{"formula": "monoclinic intermetallic Ba12Pt5Ag", "sg": "C2/m, monoclinic", "xc": "r2SCAN+rVV10", "formation enthalpy [eV/atom]": -0.6}
{"formula": "Pb2GaAlS5", "sg": "Cmc21", "xc": "r²SCAN", "formation enthalpy [eV/atom]": -0.9}
{"formula": "tetragonal scandium tin antimonide Sc8SnSb5", "sg": "I-4, tetragonal", "xc": "r²SCAN", "formation enthalpy [eV/atom]": -1.0}
{"formula": "Cs3RbCd2Br8", "sg": "P-3m1", "xc": "r2SCAN+rVV10", "formation enthalpy [eV/atom]": -1.6}
{"formula": "Ti3Co2Zn3", "sg": "P-62m", "xc": "r²SCAN", "formation enthalpy [eV/atom]": -0.3}
{"formula": "monoclinic titanium chromium zinc carbide Ti2Cr4Zn3C3", "sg": "C2/c, monoclinic", "xc": "r²SCAN", "formation enthalpy [eV/atom]": -0.3}
{"formula": "tetragonal barium cobalt ruthenium oxide Ba2CoRuO6", "sg": "I4/mmm, tetragonal", "xc": "r2SCAN+U", "formation enthalpy [eV/atom]": -2.1}
{"formula": "Sr4Zn3In", "sg": "Pmm2", "xc": "r²SCAN", "formation enthalpy [eV/atom]": -0.3}
{"formula": "monoclinic intermetallic NiBi3", "sg": "P2_1/m, monoclinic", "xc": "r2SCAN+rVV10", "formation enthalpy [eV/atom]": 0.1, "experiment": "NiBi3 (Pnma): formation enthalpy -8.001 kJ/mol (298.15 K, solution calorimetry in liquid Bi)"}
{"formula": "Ca2RuCu3Ge4", "sg": "P-4m2", "xc": "r²SCAN", "formation enthalpy [eV/atom]": -0.4}
{"formula": "monoclinic titanium molybdenum indium carbide Ti2Mo4In3C3", "sg": "C2/c, monoclinic", "xc": "r²SCAN", "formation enthalpy [eV/atom]": -0.3}
{"formula": "Ti3ZnAl2", "sg": "P4/mmm", "xc": "r²SCAN", "formation enthalpy [eV/atom]": -0.4}